Experimentally, MnSe (P-3m1) has a = 4.3 Å (film, 1 layer, low-temperature STM). Experimentally, unstrained MnSe (cubic, Fm-3m) has a density of 5.45 g/cm³ (298 K). MnSe in P-3m1 (biaxially strained by -2% in the (0001) plane) was studied in r²SCAN+rVV10, where its cell length a equals 4.131 Å, its cell length c equals 6.443 Å, its calculated density equals 4.670 g cm⁻³, its mean distance to the closest neighbouring atom equals 2.511 Å, its shortest center-to-vertex distance in the Mn coordination polyhedron equals 2.511 Å and its maximum distance from Mn to its first-shell neighbors equals 2.959 Å.
Within LDA, LiCoCl3 in Cmc2_1 (nonmagnetic calculation) (remark: doubtful: it includes the strain energy of another functional's geometry) is found to have an E − E(FM start) of 603.8 meV per Co atom.
Within r2SCAN, NaCuMnSe2 in Cm is found to have a cell length a of 7.085 Å, a length of lattice vector b of 4.093 Å, a cell length c of 7.146 Å, a calculated density of 4.799 g cm⁻³, a mean distance to the closest neighbouring atom of 2.579 Å and a conventional-cell β of 90.06 deg.
Si5C3Ge2 in P3m1 was studied in PET-MAD-S 1.6 (machine-learned potential), where its bulk modulus B equals 133 GPa.
Within M06-SX, GaAlBAs3 in Cm (constrained to the GaAlBP3 lattice) is found to have a calculated bandgap of 1.21 eV.
Measurements on unstrained V5S4 (I4/m) find a volume of 14.47 Å³/atom (diffraction). V5S4 in I4/m (+2.4% biaxial strain in the (100) plane) was studied in r2SCAN, where its atomic volume equals 14.4 Å³ per atom.
In experiments on NbS2 (phase not stated), the bulk modulus is 57 GPa. 2H-NbS2 in P63/mmc was studied in optPBE-vdW, where its bulk modulus B equals 45 GPa.
Nb2TaMo6 in C2/m was studied in PBEsol, where its mean distance d_avg of the 8 nearest atoms from the Ta site equals 2.763 Å.